{"formula": "TiCrCo4", "sg": "F-43m", "case": "-2.25% biaxial strain in the (001) plane", "xc": "PBE", "magnetic moment per atom [μ_B/atom]": 1.05}
{"formula": "MoS₆W₂", "case": "free-standing 2D crystal, -0.5% in-plane biaxial strain", "xc": "GFN1-xTB (tight binding)", "remark": "doubtful", "harmonic average of the effective mass of holes over crystal directions [m_0]": 0.779}
{"formula": "AsF₁₀P", "sg": "P-1", "xc": "PBE+D3", "volume [Å^3/atom]": 13.5}
{"formula": "Ta2O5", "sg": "I4/mmm", "xc": "r2SCAN", "remark": "doubtful: it includes the strain energy of another functional's geometry", "E_f [eV/atom]": -2.93, "measured": "Ta2O5 (phase not stated): formation enthalpy = -2060 kJ/mol, or -3.05 eV/atom"}
{"formula": "Ba₂NbTe₆Ti", "sg": "P-3m1", "xc": "SevenNet-0 (machine-learned potential)", "volume [Å^3/atom]": 32.2}
{"formula": "Br₄Cu₃F₂", "sg": "I4/mmm", "xc": "r2SCAN", "computed band-gap energy [eV]": 0.00}
{"formula": "CdPbSeTe", "sg": "Pmm2", "xc": "r2SCAN", "electron band mass [m_0]": 0.29}
{"formula": "CsAlO₂ (cesium aluminate)", "sg": "Fd-3m", "xc": "WC", "volume [Å^3/atom]": 16.8, "measured": "volume = 16.60 Å³/atom (diffraction)"}
{"formula": "NaLaTi₂O₆ (sodium lanthanum titanate)", "sg": "I-42m", "xc": "optB88-vdW", "remark": "doubtful", "harmonic average of the effective mass of holes over crystal directions [m_0]": 1.993}
{"formula": "hexagonal close-packed rhenium", "case": "(11-20)-plane biaxial strain: +3%", "xc": "PBE", "remark": "doubtful", "mean magnitude of the group velocity on the Fermi surface [10⁵ m/s]": 4.877}
{"formula": "cubic calcium ruthenium trioxide", "sg": "Pm-3m", "case": "constrained to the SrRuO₃ lattice", "xc": "revTPSS", "magnetic moment per atom [μ_B/atom]": 0.42}
{"formula": "alpha-magnesium antimonide", "xc": "GW (G₀W₀@LDA)", "computed band-gap energy [eV]": 0.45, "measured": "band gap = 0.82 eV (hexagonal)"}
{"formula": "AlIn₂N₃", "sg": "Cmc2₁", "case": "(100) in-plane biaxial strain of -2.4%, no out-of-plane cell relaxation", "xc": "HSE06", "computed band-gap energy [eV]": 2.17}
{"formula": "AsNi₃", "sg": "P6₃/mmc", "xc": "WC+SOC", "D(E) averaged from about 0.2 eV below to about 0.2 eV above EF [states/eV per atom]": 0.905}
{"formula": "TaNbAl4", "sg": "P2", "xc": "PET-MAD-S 1.6 (machine-learned potential)", "arithmetic mean of the Voigt and Reuss shear moduli [GPa]": 30.58, "Hill Young's modulus EH [GPa]": 84.55}
{"formula": "RuCoAl2", "sg": "P4/mmm", "xc": "PBEsol", "volume [Å^3/atom]": 12.3}
{"formula": "BaCaFeH₆", "sg": "F-43m", "xc": "SevenNet-0 (machine-learned potential)", "volume [Å^3/atom]": 11.9}
{"formula": "CoPtSi₄", "sg": "P4/mmm", "xc": "PBE", "D(E) averaged from about 0.2 eV below to about 0.2 eV above EF [states/eV per atom]": 0.215}
{"formula": "Ga₂InN₃", "sg": "Cm", "case": "uniaxial strain ∥ [010]: -3%", "xc": "PBEsol", "volume [Å^3/atom]": 12.4}
{"formula": "AlB₂InP₄", "sg": "Amm2", "case": "uniaxial strain ∥ [001]: +2%", "xc": "PBEsol", "min. optical phonon freq. at Γ (imag. as negative) [cm⁻¹]": 56.58}
{"formula": "C₄Si₂TaTi", "sg": "P3m1", "case": "(11-20)-plane biaxial strain: -1.6%", "xc": "PBE", "strain component in the direction normal to (11-20) [%]": 1.073}
{"formula": "TiBr₄ (titanium tetrabromide)", "sg": "C2/c", "case": "(001)-plane biaxial strain: +1.2%", "xc": "r²SCAN+D3(BJ)", "volume [Å^3/atom]": 29.8, "measured": "unstrained TiBr4 (Pa-3): volume = 35.67 Å³/atom (diffraction)"}
{"formula": "T′-La2CuO4", "sg": "I4/mmm", "xc": "PBEsol", "volume [Å^3/atom]": 14.0, "measured": "La2CuO4 (Cmce): volume = 13.63 Å³/atom (diffraction)"}
{"formula": "Cu2InAlO4", "sg": "P2/m", "xc": "PBE", "volume [Å^3/atom]": 12.3}